First-principles data

At the r2SCAN+rVV10 level, intermetallic RbHg2In4 (Cmmm, no. 65) shows a volume of 28.2 Å³/atom.
According to r2SCAN, intermetallic TiFe14Al (Cmmm, no. 65) has a volume of 12.0 Å³/atom.
According to PBEsol, BaZn2O3 (barium zinc oxide) (Cmc2_1, no. 36) has a volume of 14.7 Å³/atom.
According to r2SCAN, Dy2InGe2 (dysprosium indium germanide) (P4/mbm, no. 127) has a volume of 22.5 Å³/atom. In the lab, it shows a volume of 22.20 Å³/atom (120 K, diffraction).
At the r2SCAN+rVV10 level, RbZnCl3 (Cmc21) shows a volume of 27.4 Å³/atom.
At the r2SCAN level, schafarzikite-type MnSb2O4 shows a volume of 16.3 Å³/atom.
At the r2SCAN+rVV10 level, Ba3SiO5 (I4/mcm, no. 140) shows a volume of 16.5 Å³/atom. Measurements on it find a volume of 16.62 Å³/atom (diffraction).
At the r2SCAN level, Cr4SiS8 (F-43m) shows a volume of 18.1 Å³/atom.
According to r2SCAN+U, Rb2Tl2V2O7 (P-3m1) has a volume of 18.8 Å³/atom.
According to r2SCAN+rVV10, LiRhTe2 (lithium rhodium telluride) (P-3m1, no. 164) has a volume of 21.4 Å³/atom.
At the r2SCAN+U level, GaV2O6 (gallium vanadium oxide) (Cm, no. 8) shows a volume of 12.4 Å³/atom.
At the r2SCAN+rVV10 level, Cd3MnTe4 (cadmium manganese telluride) (Pmm2, no. 25) shows a volume of 33.6 Å³/atom.
At the r2SCAN level, Ba2CuS3 (barium copper sulfide) (Cmcm, no. 63) shows a volume of 27.8 Å³/atom.
According to r2SCAN+rVV10, MgBeTe2 (I-42d) has a volume of 27.4 Å³/atom.
At the r2SCAN level, Zr3TlO (zirconium thallium oxide) (Pm-3m, no. 221) shows a volume of 18.4 Å³/atom.
At the r2SCAN+rVV10 level, NiPdSi2 (nickel palladium silicide) (Pmc2_1, no. 26) shows a volume of 13.2 Å³/atom.
At the r2SCAN+rVV10 level, Pd3Te2 (Cmcm) shows a volume of 19.6 Å³/atom.
According to r2SCAN, PrLuO3 (Pnma) has a volume of 14.4 Å³/atom.
According to r2SCAN, Ca7Ge3N2 (C2/m, no. 12) has a volume of 22.4 Å³/atom.
At the r2SCAN level, intermetallic GdNiAl (P-62m, no. 189) shows a volume of 18.3 Å³/atom.
At the r2SCAN+U level, triclinic KGdMo2O8 shows a volume of 14.4 Å³/atom. When KGdMo2O8 (Pbcn) is measured, the volume is 15.51 Å³/atom (293 K, diffraction).
At the r2SCAN level, intermetallic MgHfIr2 (Fm-3m, no. 225) shows a volume of 16.0 Å³/atom.
According to r2SCAN, intermetallic WSn2 (Fddd, no. 70) has a volume of 20.9 Å³/atom.
At the r2SCAN level, Zr4AsTe5 (C2/m, no. 12) shows a volume of 27.8 Å³/atom.